ZrTaC2 (space group P4/mmm) / r²SCAN / lattice parameter a 3.242 Å / lattice parameter c 4.568 Å / crystallographic density Dx 10.25 g/cc / avg. NN distance rNN 2.284 Å
SiGe5N8 (space group I-4), -1% biaxial strain in the (001) plane / PBE / ΔE vs. the undeformed cell 1.939 meV atom⁻¹ / direction-averaged in-plane stress σip (positive for tension) -2.609 GPa
Ce2Pt2CdPb (space group Cm) / PBE / atomic volume 25 Å^3/atom
RbO3Br (space group R3m) / PET-OMAD-S (machine-learned potential) (remark: without LO-TO splitting) / highest phonon wavenumber at q = 0 (without LO–TO splitting) 768 cm^-1
HfZrO4 (space group I41/a) / PBEsol / relative energy vs. the Pmmn polymorph -0.22 meV atom⁻¹
Hf2ZrNbS8 (space group P-3m1), -3% (0001) biaxial strain, out-of-plane dimension fixed / PBE / average DOS within approximately ±0.4 eV of the Fermi level 0.198 states/eV per atom
PbSi2C3 (space group P3m1) / PBE / atomic volume 13 Å^3/atom
Mo4SSe7 (space group Pm), biaxially strained by -3% in the (001) plane / PBE+D3(BJ) (remark: doubtful) / effective mass of electrons 0.43 m_0
Zr4GaAlC2 (space group P-6m2) / SevenNet-0 (machine-learned potential) / ΔHf -0.7 eV/atom
Sc3CoBC3 (space group Cm), [100] axis strained uniaxially by -1.5% / PBE / longest Co bond length in the first coordination shell 2.132 Å / average Poisson strain 0.382 %
berlinite AlPO4, biaxially strained by -1% in the (0001) plane / HSE06@PBE / calculated E_gap 7.4 eV [experiment: unstrained AlPO4 (phase not stated): optical gap 8.1 eV]
Cd2I3Cl (space group R-3m) / PBEsol+D3(BJ) / effective mass of electrons 0.44 m_0
K2PdCl4 (space group I4/mmm) / PBE / atomic volume 28 Å^3/atom [experiment: K2PdCl4 (P4/mmm): volume 28.77 Å³/atom (diffraction)]
MgCdSTe (space group P3m1), +3% biaxial strain in the (0001) plane / PET-OMAD-S (machine-learned potential) / softest optical mode frequency at q = 0 (negative if unstable) 38.59 cm^-1
In6AlP7 (space group I-4m2) / PET-OMAD-S (machine-learned potential) / ΔHf -0.2 eV/atom
PbRu2SnO6 (space group P4/mmm) / r²SCAN (remark: doubtful) / atomic volume 12 Å^3/atom
CrNbVN3 (space group P-62m) / PBE / atomic volume 10 Å^3/atom
Mg2PI (space group P3m1), cell parameters taken from Mg2PBr / HSE06 / calculated direct band gap 3.604 eV
CoW (space group Pmma) / PET-OMat-S (machine-learned potential) / ΔHf 0.1 eV/atom
CuSe2O5 (space group C2/c), biaxially strained by -1.5% in the (010) plane / rev-vdW-DF2 (remark: not the ground state) / atomic volume 14 Å^3/atom [experiment: unstrained CuSe2O5 (C2/c): volume 13.97 Å³/atom (292 K, diffraction)]
Fe2Co3Ni3 (space group Pmc21) / MACE-MPA-0 (machine-learned potential) / atomic volume 11 Å^3/atom
Li2ClBr (space group P3m1), biaxially strained by +2% in the (0001) plane / B3LYP / calculated E_gap 6.9 eV
VPF (space group Cmmm), cell parameters taken from NbPF / PBE / average DOS within approximately ±0.2 eV of the Fermi level 0.469 states/eV per atom / spin polarization near EF 49.87 % / largest local magnetic moment (spin contribution) 1.768 μB
Rb2AgInCl6 double perovskite, biaxially strained by -1% in the (001) plane / r²SCAN / atomic volume 28 Å^3/atom